Nd2CN2O2 (P-3m1): theory against experiment

Lattice constant a
- calculated, PBEsol: 3.832 Å
- lab: 3.884 Å (powder X-ray diffraction)

Lattice constant c
- calculated, PBEsol: 8.207 Å
- lab: 8.311 Å (powder X-ray diffraction)